ordered Sn$_{0.2}$Ge$_{0.4}$Si$_{0.4}$ [Cm]; PBEsol; formation energy: 0.07 eV atom⁻¹
AlBN2 [R3m], +2% biaxial strain in the (0001) plane; GW (G0W0@PBE); calculated bandgap: 4.68 eV
Fe [I4/mmm]; PET-OMat-S (machine-learned potential); cell volume per atom: 11.3 Å³/atom [lab value: Fe (Im-3m): volume = 11.78 Å³/atom (diffraction)]
MgZrTa$_{2}$O$_{8}$ [P2]; PBEsol; v$_{t}$ (polycrystal): 3.095 km/s; Debye temperature from elastic constants: 456.0 K
corundum-type In2O3 [R-3c], +3% biaxial strain in the (0001) plane; PBE; effective mass of electrons: 0.13 m_e [lab value: unstrained In2O3 (Ia-3): electron mass = 0.3 m_e (crystalline)]
HfSnI8 [P2]; PET-MAD-S 1.6+D3(BJ) (machine-learned potential); cell volume per atom: 39.9 Å³/atom
PbZnO$_{2}$ [P4/nmm], +3% biaxial strain in (001), no Poisson relaxation; PBE0; calculated minimum vertical band gap: 2.532 eV
CoPtAl [F-43m]; SevenNet-0 (machine-learned potential); G$_{VRH}$: 11.79 GPa; E$_{VRH}$: 34.35 GPa; c$_{11}$: 141.6 GPa; c$_{12}$: 125.9 GPa; c$_{44}$: 15.44 GPa; ν$_{H}$: 0.456